Zr₃SiC (Pm-3m, cubic)
functional: DFT-PBEsol
density of states N(E) averaged over approximately E_F ± 0.2 eV: 0.766 states/eV per atom
shear modulus (VRH average): 32.70 GPa
Hill-averaged Young's modulus: 91.49 GPa
C11: 220.3 GPa
C12: 116.4 GPa
C44: 23.77 GPa

ZrPtAl (P-62m)
functional: DFT-HSE06
density of states N(E) averaged over approximately E_F ± 0.2 eV: 0.198 states/eV per atom

W3N2 (R-3m)
functional: DFT-PBEsol
density of states N(E) averaged over approximately E_F ± 0.2 eV: 0.489 states/eV per atom

FeS (P4/nmm, tetragonal)
functional: r2SCAN-L
density of states N(E) averaged over approximately E_F ± 0.2 eV: 0.487 states/eV per atom
average Fermi velocity: 3.252 10⁵ m/s

Bi₃Ba₂ (Immm, orthorhombic)
functional: DFT-r2SCAN
density of states N(E) averaged over approximately E_F ± 0.2 eV: 0.430 states/eV per atom

MgRh2Si (P4/mmm)
functional: DFT-HSE06
density of states N(E) averaged over approximately E_F ± 0.2 eV: 0.295 states/eV per atom
average Fermi velocity: 5.641 10⁵ m/s

PtLaGe₃ (I4mm, tetragonal)
functional: DFT-PBEsol
density of states N(E) averaged over approximately E_F ± 0.2 eV: 0.264 states/eV per atom
shear modulus (VRH average): 42.05 GPa
Hill-averaged Young's modulus: 111.6 GPa
C11: 158.9 GPa
C12: 87.34 GPa
C13: 79.39 GPa

V3Mo (Immm)
functional: DFT-HSE06
density of states N(E) averaged over approximately E_F ± 0.2 eV: 0.988 states/eV per atom
average Fermi velocity: 4.243 10⁵ m/s

Ti₄SiSn (C2/m, monoclinic), on the lattice of Ti4AlSn
functional: r2SCAN-L
density of states N(E) averaged over approximately E_F ± 0.2 eV: 0.865 states/eV per atom

PdAuCa₂ (P4/mmm, tetragonal)
functional: OFR2
density of states N(E) averaged over approximately E_F ± 0.2 eV: 0.449 states/eV per atom
average Fermi velocity: 6.717 10⁵ m/s

YTaAl4 (F-43m)
functional: optB88-vdW
density of states N(E) averaged over approximately E_F ± 0.2 eV: 0.313 states/eV per atom

Cu3Au-type InNi₃
functional: GW (G0W0 from PBEsol)
density of states N(E) averaged over approximately E_F ± 0.2 eV: 0.964 states/eV per atom
spin polarization near the Fermi level: -40.69 %

CuZnSb₂ (Amm2, orthorhombic)
functional: r2SCAN+SOC
density of states N(E) averaged over approximately E_F ± 0.2 eV: 0.305 states/eV per atom
average Fermi velocity: 10.06 10⁵ m/s

SnTi₂Hf (Pmmm, orthorhombic)
functional: rev-vdW-DF2
density of states N(E) averaged over approximately E_F ± 0.2 eV: 1.133 states/eV per atom
average Fermi velocity: 2.602 10⁵ m/s

Hg₂Cs (Imma, orthorhombic)
functional: DFT (LDA)
density of states N(E) averaged over approximately E_F ± 0.2 eV: 0.676 states/eV per atom

AlZn₂Cu (Pmm2, orthorhombic)
functional: HSE12s
density of states N(E) averaged over approximately E_F ± 0.2 eV: 0.208 states/eV per atom
average Fermi velocity: 10.21 10⁵ m/s

CuCd₃ (Pmm2, orthorhombic)
functional: DFT-r2SCAN
density of states N(E) averaged over approximately E_F ± 0.2 eV: 0.234 states/eV per atom
average Fermi velocity: 13.30 10⁵ m/s
polarization-averaged intraband plasma energy: 8.276 eV
orientationally averaged ρλ figure of merit: 10.46 10⁻¹⁶ Ω m²

AlGaNAs (P3m1, trigonal)
functional: AM05
density of states N(E) averaged over approximately E_F ± 0.2 eV: 0.071 states/eV per atom

NiAs-type CuSn, +2% biaxial strain in the (0001) plane, other dimensions held
functional: DFT-HSE06
density of states N(E) averaged over approximately E_F ± 0.2 eV: 0.275 states/eV per atom
average Fermi velocity: 13.24 10⁵ m/s
ΔE vs. the undeformed cell: 9.223 meV/atom
mean biaxial stress (tension positive): 3.653 GPa

GaTi₄N₂S (P-6m2, hexagonal), on the lattice of Ti4GaC2S
functional: DFT-PBEsol
density of states N(E) averaged over approximately E_F ± 0.2 eV: 0.523 states/eV per atom

Ge₇Sn₃ (Imm2, orthorhombic)
functional: DFT (LDA)
density of states N(E) averaged over approximately E_F ± 0.2 eV: 0.043 states/eV per atom

orthorhombic NiGe (Pnma, orthorhombic), -3% uniaxial strain along [010]
functional: DFT-r2SCAN
density of states N(E) averaged over approximately E_F ± 0.2 eV: 0.307 states/eV per atom
stress along the uniaxial loading direction (positive for tension): -2.364 GPa

Ni3CuAl2 (P4/mmm)
functional: DFT-HSE06
density of states N(E) averaged over approximately E_F ± 0.2 eV: 0.304 states/eV per atom

MnCrCaP₂ (I-4m2, tetragonal), -1.5% biaxial strain in the (100) plane
functional: DFT-HSE06
density of states N(E) averaged over approximately E_F ± 0.2 eV: 0.332 states/eV per atom
spin polarization near the Fermi level: 28.21 %
largest single-site spin moment (m_max): 3.812 μ_B
ΔE vs. the undeformed cell: 2.962 meV/atom
mean biaxial stress (tension positive): -1.692 GPa

GaCo₃Sc₂ (R-3m, rhombohedral), at 2.5 GPa
functional: HSE03
density of states N(E) averaged over approximately E_F ± 0.2 eV: 0.544 states/eV per atom

PdY (Cmcm, orthorhombic)
functional: DFT-HSE06
density of states N(E) averaged over approximately E_F ± 0.2 eV: 0.532 states/eV per atom
average Fermi velocity: 5.633 10⁵ m/s

CuLaSb₂ (P4/nmm, tetragonal)
functional: DFT-PBEsol
remark: doubtful
density of states N(E) averaged over approximately E_F ± 0.2 eV: 0.309 states/eV per atom

FeV₂ (P-3m1, trigonal), at 5 GPa
functional: DFT-PBEsol
density of states N(E) averaged over approximately E_F ± 0.2 eV: 0.575 states/eV per atom

NbCo4Al (F-43m), +1.5% uniaxial strain along [001], other dimensions held
functional: DFT (LDA)
density of states N(E) averaged over approximately E_F ± 0.2 eV: 1.189 states/eV per atom
ΔE vs. the undeformed cell: 2.747 meV/atom
stress along the uniaxial loading direction (positive for tension): 5.243 GPa

FePt (P4/mmm), on the lattice of TaPt
functional: WC
density of states N(E) averaged over approximately E_F ± 0.2 eV: 0.773 states/eV per atom
average Fermi velocity: 4.594 10⁵ m/s
spin polarization near the Fermi level: -46.94 %
largest single-site spin moment (m_max): 3.132 μ_B
experimental value: FePt (P4/mmm): ordered moment = 2.8 μB (for Fe, by neutron diffraction, on a bulk sample)

AlNi₆As (P4/mmm, tetragonal)
functional: HSE12s
density of states N(E) averaged over approximately E_F ± 0.2 eV: 0.424 states/eV per atom

RhPtSi (F-43m, cubic)
functional: HSEsol
density of states N(E) averaged over approximately E_F ± 0.2 eV: 0.255 states/eV per atom
average Fermi velocity: 11.34 10⁵ m/s